Simulation summary

1. Hg₃Zn₅Mg₂S₆Se₄ (C2, #5): DFT-HSE06 calculated E_gap 2.06 eV
2. Al₂Ag₂La (I4/mmm, #139), (100) surface plane, 6.7-Å-thick slab: DFT-HSE06 calculated E_gap 0.00 eV
3. cubic perovskite BZO: TASK calculated E_gap 4.46 eV; vs observed: band gap 5.1 eV (powder, UV-vis diffuse reflectance)
4. CuHf₂Ge (P2₁/m, #11), (001) surface plane, 14.0-Å-thick slab: HSEsol calculated E_gap 0.00 eV
5. BiAuPd₄Mg₂ (R3̄m, #166), (112̄0) surface plane, 11.3-Å-thick slab: HSE12s calculated E_gap 0.00 eV
6. BiCdBaF (P4/nmm, #129): DFT-HSE06 calculated E_gap 0.78 eV
7. NaCsPH (P3m1, #156), (112̄0) surface plane, 10.2-Å-thick slab: DFT-HSE06 calculated E_gap 1.51 eV
8. GaInCuAgSe₂Te₂ (C2, #5): DFT-r2SCAN calculated E_gap 0.38 eV
9. SiGe₇N₁₆ (R3̄, #148): DFT-HSE06 calculated E_gap 4.25 eV
10. Nb8Au (I4/mmm), (110) surface, 20.5 Å film: DFT-HSE06 calculated E_gap 0.00 eV
11. HgP₂ (P4₃2₁2, #96), (001) surface plane, 9.8-Å-thick slab: HISS calculated E_gap 2.12 eV
12. Pt₃Fe₂V, thin (110)-oriented layer, t_film ≈ 8 Å, surface ∥ parent {110}_tet: DFT-PBEsol (remark: doubtful) calculated E_gap 0.00 eV
13. Li2AgAsSeS3 (Cm): DFT-HSE06 calculated E_gap 2.45 eV
14. WN2 (P6422), (10-11) surface, 11.9 Å film: HISS+SOC calculated E_gap 0.86 eV
15. ZnHgMg₂Se₄ (I4̄2m, #121): HSEsol calculated E_gap 2.03 eV
16. La₂Mg₃Sr (P4/mmm, #123), (110) surface plane, 11.3-Å-thick slab: MS1 calculated E_gap 0.00 eV
17. In₅N₄P (R3m, #160), (112̄0) surface plane, 3.6-Å-thick slab: DFT-HSE06 calculated E_gap 2.12 eV
18. GaHgZnV (Pmmm, #47): DFT-PBEsol calculated E_gap 0.00 eV
19. vacancy-ordered double perovskite cesium hexachlorotellurate, (111) surface plane, 12.0-Å-thick slab: PBE0@PBE calculated E_gap 4.24 eV; vs observed: bulk Cs2TeCl6 (Fm-3m): optical gap 3.15 eV (powder, 300 K, UV-vis absorption)
20. AgBaSbSe₃ (P2₁/m, #11), (110) surface plane, 11.3-Å-thick slab: optPBE-vdW calculated E_gap 1.16 eV
21. L12 Pd₃Mn (Pm3̄m, #221): DFT-HSE06 calculated E_gap 0.00 eV
22. Cd₂ZnMgLi₄As₄ (I4̄2m, #121): DFT-HSE06 calculated E_gap 1.32 eV
23. ZrMnZn4 (F-43m): DFT-HSE06 calculated E_gap 0.00 eV
24. Cr₂CoSe₄ (C2/m, #12), (001) surface plane, 16.3-Å-thick slab: DFT-HSE06 calculated E_gap 0.00 eV